DFT results

compound; space group; case; observed; functional; remark; result
cubic RhKCs₂Cl₆; Fm-3m; -; -; PET-OMat-S (machine-learned potential); without LO-TO splitting; ω_max(Γ) 302 1/cm
hexagonal Au₂Ni₇; P-62m; -; -; PBEsol; -; "transverse sound velocity vt of the polycrystalline aggregate 1.463 km/s; elastic Debye temperature θD 215.2 K"
RuCuAl; Imma; -; -; r²SCAN; -; "unit cell dimension a 4.645 angstrom; lattice constant b 5.017 angstrom; c-axis length 6.647 angstrom; volumetric mass density 8.217 g/cc; mean nearest-neighbour (NN) spacing 2.481 angstrom; min. Ru–1NN distance 2.738 angstrom"
C2H8FN4O4P; Cc; -1.5% uniaxial strain along [001]; -; HSE06+D3; -; theoretical band gap 6.68 eV
orthorhombic WVB₄; Pmmm; +1% [100] uniaxial strain; -; HISS+SOC; -; cell volume per atom 8.1 Å^3/atom
Fe3Pd; P2/m; -; Fe3Pd (Pm-3m): volume 13.91 Å³/atom (diffraction); rev-vdW-DF2; -; cell volume per atom 12.6 Å^3/atom
cubic AlCu₂Ti; Fm-3m; +2.4% biaxial strain parallel to (111); -; MACE-MPA-0 (machine-learned potential); -; "elastic strain energy 15.21 meV atom⁻¹; ⟨σ∥⟩ (tension positive) 7.067 GPa"
rhombohedral Ga₂Ru₃Mo₃; R3m; +1% biaxial strain parallel to (0001); -; HSE06; -; theoretical band gap 0.00 eV